Computed values

Compound & Symmetry & Case & experimental value & Method & Remark & Result \\
\hline
ZrNbSi2Sb2 & P4mm, #99 & on the lattice of ZrNbSi2As2 & - & PET-OMAD-S (machine-learned potential) & - & c44 140.6 GPa; Poisson's ratio (Hill) 0.259; longitudinal sound speed in the polycrystalline material 6.791 km/s; aggregate shear-wave velocity V_S 3.871 km/s; θ_D from elastic constants 500.8 K \\
MoIrRu3Ni3 & P-4m2, #115 & - & - & HSE06 & - & formation enthalpy 0.12 eV/atom \\
Ag2HgGeSeTe3 & Aem2 & Cm order with 42% unlike pairs & - & MS-PBEl & doubtful: it includes the strain energy of another functional's geometry & total energy minus that of the Cm configuration in which 50% of pairs are unlike 0.585 meV per atom \\
Na2LiCoH6 & Fm-3m, #225 & - & - & PET-OMat-S (machine-learned potential) & - & V/N 8.8 Å³/atom \\
CdTa2Mo & P4/mmm & on the lattice of CdZr2Mo & - & LDA & doubtful & mean Fermi velocity ⟨v_F⟩ 2.748 10⁵ m/s \\
Mg2PtAl & P63/mmc, #194 & - & - & HISS & - & average DOS within approximately ±0.2 eV of the Fermi level 0.199 states/eV per atom \\
Ag2HfSSe2 & C2/m & - & - & MACE-MPA-0 (machine-learned potential) & - & softest optical mode frequency at q = 0 (negative if unstable) 17.43 cm^-1 \\
CsNaCd2Sb2 & P-3m1 & +3% uniaxial strain along [1-100], other dimensions held & - & PBEsol & - & average DOS within approximately ±0.2 eV of the Fermi level 0.086 states/eV per atom; energy difference ΔE with respect to the unstrained lattice 5.007 meV per atom; uniaxial stress (+ tensile, − compressive) 1.772 GPa \\
scandium(III) telluride & R-3c, #167 & - & Sc2Te3 (Fddd): volume 29.41 Å³/atom (298 K, diffraction) & MACE-MPA-0 (machine-learned potential) & - & V/N 30.5 Å³/atom \\
chalcopyrite zinc tin antimonide & - & +1.5% uniaxial strain along [100] & - & PET-OMat-S (machine-learned potential) & - & energy difference ΔE with respect to the unstrained lattice 0.782 meV per atom; uniaxial stress (+ tensile, − compressive) 0.518 GPa \\
Lu6UO12 & R-3, #148 & - & - & PBEsol & - & V/N 13.2 Å³/atom \\
HgSnBi2 & Fm-3m, #225 & - & - & r2SCAN & - & length of lattice vector a 7.728 Å; D_calc 10.61 g cm⁻³; mean NN distance 3.346 Å \\